DFT results

[r2SCAN] NaLi2TlCd4Co2S8 in P-3m1: density = 4.47 g/cm³, energy above competing phases = 80 meV/atom, cohesive energy = 3.23 eV/atom
[r2SCAN+U] SrFe2O4 in P2_1: net magnetic moment = 0.00 μB per atom
[r2SCAN+rVV10] BiCu2O2(PO4) in Pnma: volume = 11.8 Å³ per atom [experimental value: volume = 11.86 Å³/atom (diffraction)]
[r2SCAN+U] Ni2Sc2O5 in C2: volume = 10.9 Å³ per atom
[r2SCAN] Al2Ge3N4 in P1: volume = 13.2 Å³ per atom
[r2SCAN+U] LaMnRhO4 in P-1 (remark: the magnetic order is undecided): largest atomic moment = 4.27 μB, magnetisation = 0.53 T, size of the spin polarisation at Fermi level = 83 %, lead of parallel spins over the best other order = 0.0 meV per magnetic atom
[r2SCAN+rVV10] As2TeS2 in C2: volume = 26.4 Å³ per atom
[r2SCAN] (001) FeRhAl2 surface in P4/nmm: work function = 2.97 eV
[HSE06] AgFe4F14 in P2_1/c: computed band gap = 2.59 eV
[r2SCAN+rVV10] Cu3Cr2F17 in C2/m: shear modulus = 30 GPa, Young's modulus = 74 GPa
[r2SCAN+U+rVV10] CrVF7 in P-1: density = 3.74 g/cm³, energy above competing phases = 50 meV/atom
[HSE06] Ru2Ge3 in Pbcn: computed band gap = 0.86 eV [experimental value: band gap = 0.52 eV (orthorhombic, resistivity vs temperature)]
[r2SCAN] (110) CaBeO2 surface in I-42d: ionization potential = 4.69 eV
[r2SCAN+U] ZnMnO2 in P3m1: largest atomic moment = 3.98 μB, magnetisation = 0.00 T, lead of parallel spins over the best other order = -111 meV per magnetic atom
[r2SCAN+D4] TeO2 in P2_1/c: formation energy = -1.08 eV per atom [experimental value: TeO2 (P43212): formation enthalpy = -322.7 kJ/mol (298.15 K)]
[r2SCAN+rVV10] AgAuRu2Se5 in Pca2_1: formation energy = -0.34 eV per atom
[r2SCAN+U] CsFeSiO4 in F-43m: net magnetic moment = 0.00 μB per atom
[r2SCAN+U] PtTiF4 in P2_1/m: volume = 15.4 Å³ per atom
[r2SCAN] Cu2HfO3 in P-62m: formation energy = -2.05 eV per atom
[r2SCAN] Pt2MoO7 in P-1: density = 9.02 g/cm³, energy above competing phases = 42 meV/atom, cohesive energy = 4.82 eV/atom
[the RPA on formation and cohesion (on r2SCAN's orbitals)] BaAl2Sb2O7 in R32: formation energy by the RPA = -2.59 eV per atom, cohesive energy by the RPA = 5.16 eV per atom
[r2SCAN+rVV10] Zr2O3(CO3) in P-1: volume = 11.5 Å³ per atom
[r2SCAN] ordered Sr2Hf0.5Zr0.5O4 in Cmmm: volume = 15.3 Å³ per atom
[r2SCAN] WNF in P3: volume = 12.2 Å³ per atom
[r2SCAN] FeAl2Ge in P63/mmc: volume = 13.9 Å³ per atom
[r2SCAN] Y6B in Pmma (remark: the magnetic order is undecided): net magnetic moment = 0.48 μB per atom
[r2SCAN+rVV10] SbTeI in P3m1: formation energy = -0.26 eV per atom [experimental value: SbTeI (C2/m): formation enthalpy = -55.9 kJ/mol (at 298 K, by electromotive force measurements)]
[r2SCAN+U] MnFeGa2Rh4O12 in P1: density = 6.90 g/cm³, energy above competing phases = 23 meV/atom
[HSE06] Ca3MoO6 in R-3: computed least direct gap = 4.02 eV, computed band gap with spin-orbit coupling = 4.01 eV
[r2SCAN] Ba4Be4Si19 in R3c: density = 3.45 g/cm³, energy above competing phases = 16 meV/atom, cohesive energy = 4.35 eV/atom
[r2SCAN+U] FeMoO4 in Pnc2: bulk modulus = 197 GPa
[r2SCAN] Cr2Au2C in P-3m1: formation energy = -0.03 eV per atom